rock salt NaBr (Fm-3m, No. 225), at a pressure of 6 GPa
functional: PBE
average volume per atom: 23 Å^3/atom
expt.: NaBr (Fm-3m) at ambient pressure: volume = 26.65 Å³/atom (305 K, diffraction)

AuCu3-type ScIn3 (Pm-3m)
functional: WC
average volume per atom: 22 Å^3/atom
expt.: volume = 22.18 Å³/atom (diffraction)

face-centered cubic Ir, at a pressure of 7.5 GPa
functional: PBE
average volume per atom: 14 Å^3/atom
expt.: Ir (Fm-3m) at ambient pressure: volume = 14.15 Å³/atom (diffraction)

antifluorite Ca2Si
functional: PET-MAD-S 1.6 (machine-learned potential)
average volume per atom: 31 Å^3/atom

NaCl-type BaTe
functional: revPBE
average volume per atom: 46 Å^3/atom
expt.: volume = 42.62 Å³/atom (diffraction)

Mg4Ag3AuSb4 (magnesium silver gold antimonide) (P-43m, No. 215)
functional: PBEsol
average volume per atom: 23 Å^3/atom

fcc Pd
functional: PBEsol
average volume per atom: 15 Å^3/atom
expt.: volume = 14.71 Å³/atom (diffraction)

W3Ag (Pm-3m)
functional: PBE
average volume per atom: 16 Å^3/atom

LiRhIn2 (Fm-3m)
functional: rev-vdW-DF2
average volume per atom: 17 Å^3/atom

anatase TiO2, at a pressure of 1.5 GPa
functional: PBEsol
average volume per atom: 11 Å^3/atom
expt.: TiO2 (I41/amd) at ambient pressure: volume = 11.36 Å³/atom (diffraction)

B2NP (P3m1, No. 156)
functional: PBEsol
average volume per atom: 9 Å^3/atom

Lu (P63/mmc), +2% uniaxial strain along [0001]
functional: r2SCAN
average volume per atom: 29 Å^3/atom
expt.: unstrained Lu (P63/mmc): volume = 29.69 Å³/atom (diffraction)

TaNbW2 intermetallic (P4/mmm, No. 123)
functional: vdW-DF-cx
average volume per atom: 17 Å^3/atom

NbCo2Al intermetallic (P4/mmm, No. 123)
functional: r2SCAN
average volume per atom: 13 Å^3/atom

cubic Laves phase Pt2La
functional: PET-OMat-S (machine-learned potential)
average volume per atom: 20 Å^3/atom
expt.: volume = 19.43 Å³/atom (diffraction)

kotulskite (PdTe), -1.2% uniaxial deformation along [0001]
functional: PBEsol
average volume per atom: 21 Å^3/atom
expt.: unstrained PdTe (P63/mmc): volume = 21.17 Å³/atom (diffraction)

hcp Cd, +1.5% isotropic strain within the (10-10) plane
functional: RPBE+D3
average volume per atom: 24 Å^3/atom
expt.: unstrained Cd (P63/mmc): volume = 21.59 Å³/atom (diffraction)

RbKBr2 (rubidium potassium bromide) (P4/mmm, No. 123)
functional: PET-OMAD-S (machine-learned potential)
average volume per atom: 38 Å^3/atom

ε-Ti2N (P42/mnm, No. 136), +2.4% uniaxial deformation along [110]
functional: LDA
average volume per atom: 12 Å^3/atom
expt.: unstrained Ti2N (P42/mnm): volume = 12.37 Å³/atom (diffraction)

Pt2CuAl intermetallic (P3m1, No. 156)
functional: r2SCAN
average volume per atom: 14 Å^3/atom

CuIr intermetallic (P4/mmm, No. 123)
functional: MACE-MPA-0 (machine-learned potential)
average volume per atom: 13 Å^3/atom

zinc blende GaAs, +3% isotropic strain within the (001) plane
functional: GFN1-xTB (tight binding)
average volume per atom: 25 Å^3/atom
expt.: unstrained GaAs (F-43m): volume = 22.59 Å³/atom (diffraction)

2H-Ag
functional: WC
average volume per atom: 17 Å^3/atom
expt.: volume = 17.81 Å³/atom (diffraction)

MgHgS2 (P-4m2), +2% biaxial strain in the (001) plane
functional: PBE+D3
average volume per atom: 24 Å^3/atom

LaLiSi3 (I4mm)
functional: PBEsol
average volume per atom: 18 Å^3/atom

orthorhombic BaCl2
functional: PBEsol
average volume per atom: 28 Å^3/atom
expt.: volume = 29.24 Å³/atom (diffraction)

hexagonal diamond Si (P63/mmc)
functional: revTPSS
average volume per atom: 20 Å^3/atom
expt.: Si (Fd-3m): volume = 20.02 Å³/atom (298 K, diffraction)

Zr2Ir intermetallic (I4/mcm, No. 140)
functional: PBEsol
average volume per atom: 20 Å^3/atom

Al3NP2 (P3m1, No. 156), -0.8% isotropic strain within the (11-20) plane
functional: PET-OMat-S (machine-learned potential)
average volume per atom: 17 Å^3/atom

Sr3Ga3SiGe2H3 (R3)
functional: LDA
average volume per atom: 18 Å^3/atom

clausthalite (PbSe)
functional: LDA
average volume per atom: 27 Å^3/atom
expt.: volume = 28.45 Å³/atom (120 K, diffraction)

blue gold (In2Au)
functional: PET-OMat-S (machine-learned potential)
average volume per atom: 24 Å^3/atom
expt.: volume = 22.91 Å³/atom (diffraction)